Simulation summary

trigonal InAl2NAs2 (#156), +1.5% biaxial strain in the (0001) plane
functional: PBEsol
cell volume per atom: 20.5 Å³/atom

SnPtS2Te2 (P3m1)
functional: rev-vdW-DF2
cell volume per atom: 25.4 Å³/atom

rhombohedral Ca2Pd3As (#166)
functional: HSE06
cell volume per atom: 19.0 Å³/atom

triclinic Al6N2P2SbAs (#1)
functional: PBEsol
cell volume per atom: 17.7 Å³/atom

orthorhombic Cd2Zn3S3Se2 (#44), +2% biaxial strain in the (010) plane
functional: MACE-MPA-0+D3(BJ) (machine-learned potential)
cell volume per atom: 23.5 Å³/atom

PbCd2Se2S (Cm)
functional: MS1
cell volume per atom: 31.1 Å³/atom

rhombohedral ZnSnCl6 (#148)
functional: HSE06
cell volume per atom: 23.7 Å³/atom

monoclinic MgZnSn2Se3Te (#8)
functional: LDA
cell volume per atom: 25.5 Å³/atom

monoclinic nitrogen (#15), at 6 GPa
functional: r²SCAN+D3(BJ)
cell volume per atom: 13.2 Å³/atom

InGa3PSb3 (R3m)
functional: OFR2
cell volume per atom: 27.4 Å³/atom

trigonal SrLaCu2P2 (#164)
functional: LDA
cell volume per atom: 19.3 Å³/atom

rhombohedral HfSn2S6 (#148), at 2 GPa
functional: optPBE-vdW
cell volume per atom: 22.6 Å³/atom

orthorhombic Ru5Pt3 (#38)
functional: PBEsol
cell volume per atom: 14.0 Å³/atom

TiSTe (P-6m2), at 1.5 GPa
functional: rVV10
cell volume per atom: 22.6 Å³/atom

hexagonal Au2SbTe (#187)
functional: PBEsol
cell volume per atom: 23.6 Å³/atom

tetragonal HfAg5 (#123), +2% biaxial strain in the (001) plane
functional: MACE-MPA-0 (machine-learned potential)
cell volume per atom: 18.7 Å³/atom

rhombohedral CdHgZn3S5 (#160)
functional: SG4
cell volume per atom: 21.4 Å³/atom

alpha-silver aluminate, -1.6% biaxial strain in the (0001) plane
functional: r2SCAN
cell volume per atom: 10.7 Å³/atom
experiment: unstrained AgAlO2 (P63/mmc): volume = 11.09 Å³/atom (diffraction)

triclinic SrInF5 (#2)
functional: PBEsol
cell volume per atom: 15.8 Å³/atom

rhombohedral thallium bismuth telluride (#160)
functional: PET-MAD-S 1.6 (machine-learned potential)
cell volume per atom: 36.1 Å³/atom

rhombohedral La2CrCoO6 (#148)
functional: PBEsol
remark: doubtful
cell volume per atom: 11.1 Å³/atom

rhombohedral Cd2SSe (#160)
functional: optPBE-vdW
cell volume per atom: 28.2 Å³/atom

monoclinic Hf2ZrS4Se2 (#8)
functional: HSE06+D3(BJ)
cell volume per atom: 22.1 Å³/atom

triclinic Nb8MoW (#2)
functional: HSE06
cell volume per atom: 17.3 Å³/atom

CuTaO3 (C2/m)
functional: PBEsol
cell volume per atom: 13.8 Å³/atom

monoclinic Mg2MoWSe8 (#5)
functional: r²SCAN+rVV10
cell volume per atom: 24.7 Å³/atom

orthorhombic TaPt (#51)
functional: r2SCAN
cell volume per atom: 16.2 Å³/atom

TiTa2Ru (F-43m), at 9 GPa
functional: N12
cell volume per atom: 15.3 Å³/atom

rhombohedral barium orthovanadate (#166), at 4 GPa
functional: MACE-MPA-0 (machine-learned potential)
cell volume per atom: 15.8 Å³/atom
experiment: Ba3V2O8 (R-3m) at ambient pressure: volume = 15.88 Å³/atom (diffraction)

tetragonal In3GaBi4 (#115)
functional: HSEsol
cell volume per atom: 35.5 Å³/atom

BaInSnH (P3m1)
functional: PBEsol
cell volume per atom: 25.5 Å³/atom

tetragonal KAg2SbSe4 (#121), -0.5% biaxial strain in the (100) plane
functional: MACE-MPA-0 (machine-learned potential)
cell volume per atom: 30.8 Å³/atom